| formula | space group | system | functional | result | lab value |
|---|---|---|---|---|---|
| tetragonal Cd11Zn4ZrTe16 | #121 | - | r2SCAN+rVV10 | elastic shear modulus 15 GPa; modulus of elasticity in tension 39 GPa | - |
| trigonal SbSe | #164 | - | r2SCAN+rVV10 | elastic shear modulus 21 GPa; modulus of elasticity in tension 52 GPa | - |
| tetragonal Sr2CdZnS4 | #121 | - | r²SCAN | ρ 3.47 g/cm³; formation energy ΔEcp relative to the most competing phases 262 meV per atom; atomization energy per atom 3.65 eV atom⁻¹ | - |
| AgTa2Te4 | C2/m | - | HSE | atomic volume 26 Å3/atom | - |
| geikielite (MgTiO3) | R-3 | ion: O, by: vacancy, directions: 1 | a learned potential (on structures that it relaxed and DFT didn't) | MLIP migration energy for vacancy-mediated O diffusion along the most favorable pathway 0.84 eV | - |
| tetragonal RuAl4 | #114 | (1 0 0) surface | r²SCAN | E_vac − EF 4.2 eV | - |
| rhombohedral CdGa4As4Se | #160 | - | r2SCAN+rVV10 | elastic shear modulus 38 GPa; modulus of elasticity in tension 97 GPa | - |
| hexagonal Zr4Zn3 | #191 | (10-11) surface | r²SCAN | surface energy per unit area 1.8 J/m^2 | - |
| orthorhombic PbB4O7 | #31 | (0 1 0) surface | r²SCAN | ionization energy 6.9 eV | - |
| orthorhombic Al5Sb3Te3 | #25 | - | r²SCAN | ρ 4.29 g/cm³; formation energy ΔEcp relative to the most competing phases 11 meV per atom; atomization energy per atom 3.34 eV atom⁻¹ | - |
| stannite Cu2ZnSnSe4 | - | - | r2SCAN+rVV10 | area fraction of {001} facets in the Wulff shape 19.7 % | - |
| monoclinic CsAg3Se2 | #12 | - | r2SCAN+rVV10 | atomic volume 26 Å3/atom | volume = 26.02 Å³/atom (diffraction) |
| tetragonal TiIrPt2 | #123 | - | r²SCAN | ρ 17.76 g/cm³; formation energy ΔEcp relative to the most competing phases 18 meV per atom; atomization energy per atom 6.65 eV atom⁻¹; total DOS at the Fermi energy 0.58 per eV per atom | - |
| monoclinic Na2UTe2O10 | #12 | - | r2SCAN+rVV10 | atomic volume 14 Å3/atom | - |
| rhombohedral Er4S3 | #166 | - | r²SCAN | elastic shear modulus 45 GPa; modulus of elasticity in tension 116 GPa | - |
| tetragonal NbON | #109 | - | r²SCAN | atomic volume 13 Å3/atom | NbON (P21/c): volume = 10.65 Å³/atom (diffraction) |
| Ga2GeSe | I-42d | - | DD-r2SCANH with spin-orbit coupling | minimum direct energy gap less the fundamental gap with the dielectric-dependent hybrid DD-r²SCANH 0.00 eV | - |
| tetragonal BaRu2Ge2 | #139 | (1 0 0) surface, slab: large | RPBE | Ead of H using RPBE -0.658 eV; DFT-RPBE CO adsorption energy -2.33 eV; RPBE adsorption energy difference ΔE_H − ΔE_CO 1.68 eV | - |
| tetragonal Ni6InTe2 | #107 | (0 0 1) surface | r²SCAN | molecular H2 adsorption energy (DFT, r2SCAN) -0.12 eV | - |
| trigonal Mg2Al2Se4S | #164 | (0001) surface | r2SCAN+rVV10 | ionization energy 5.2 eV | - |
| tetragonal Fe4Co | #87 | elements: metals | r²SCAN | lowest formation energy of an AB + BA antisite defect pair 0.12 eV | - |
| monoclinic ScS2 | #12 | - | HSE | calculated minimum direct energy gap 2.66 eV | - |
| rhombohedral PrTh | #166 | - | r²SCAN | ρ 9.05 g/cm³; formation energy ΔEcp relative to the most competing phases 14 meV per atom; total DOS at the Fermi energy 1.08 per eV per atom | - |
| M'-YTaO4 | #13 | point defect Sn_Ta | the study of a defect (r2SCAN, against HSE06's band edges, with one trapped carrier's self-interaction removed) | mid-gap defect formation energy in the most favourable chemical-potential limit 0.25 eV | - |